crystal & space group & system & method & remark & result & experiment \\
\hline
CuAl$_{3}$P$_{2}$Se$_{2}$ & #115 & - & r2SCAN+rVV10 & - & formation energy -0.7 eV per atom & - \\
SrLaAg2Si2 & P-3m1 & - & r2SCAN & - & formation energy -0.5 eV per atom & - \\
Na$_{2}$ZnGeTe$_{4}$ & #82 & - & HISS+SOC & - & average electron effective mass 0.97 m₀ & - \\
Tl$_{2}$HSeBr & #11 & - & MACE-MPA-0 (machine-learned potential) & doubtful: it relaxed to a cell whose proportions differ from the given one's by over 8% & average volume per atom 31 Å3/atom & - \\
MnZnO$_{2}$ & #115 & - & HISS & doubtful & calculated E$_{g}$ 1.8 eV & - \\
kawazulite (Bi$_{2}$Te$_{2}$Se) & - & +1.8% shear strain between [11-20] and [1-100] & r2SCAN+D3(BJ) & - & mean nearest-neighbour distance 3.045 Å; d$_{min}$(Bi–first shell) 3.034 Å; maximum distance from Bi to its first-shell neighbors 3.103 Å & - \\
Ca$_{2}$AuGa & #225 & - & vdW-DF3-opt1 & - & average volume per atom 23 Å3/atom & - \\
Sc$_{3}$CoAu$_{2}$ & #123 & - & PBEsol & - & density 9.311 g/cm3; mean nearest-neighbour distance 2.805 Å; a-axis lattice constant 3.208 Å; cell length c 10.19 Å; mean distance d$_{avg}$ of the 14 nearest atoms from the Au site 3.064 Å & - \\
NbAuAl$_{2}$ & #123 & - & PET-OMat-S (machine-learned potential) & - & K$_{0}$ 139 GPa & - \\
Sn$_{3}$As$_{4}$ & #215 & - & HSE06 & - & calculated E$_{g}$ (direct) 1.127 eV & - \\
LaAuSi & #119 & - & PBEsol & - & average volume per atom 23 Å3/atom & - \\
TiGaAl2 & I4/mmm & - & PBEsol & - & formation energy -0.4 eV per atom & - \\
MgTiRhAl & #216 & - & GLLB-SC & - & calculated E$_{g}$ 1.1 eV & - \\
EuAgSeF & #129 & +2% uniaxial strain along [110] & PBEsol & - & lowest zone-centre optic mode frequency (negative when imaginary) 48.02 1/cm & - \\
Ag$_{2}$GeS$_{3}$ & #9 & +1% biaxial strain in the (010) plane, other dimensions held & MGGAC & - & calculated E$_{g}$ 1.3 eV & unstrained Ag2GeS3 (Cmc21): band gap 1.98 eV (optical absorption edge) \\
CuIn$_{2}$AsSe$_{2}$ & #119 & +1.5% biaxial strain in the (001) plane & HSE06 & - & average volume per atom 26 Å3/atom & - \\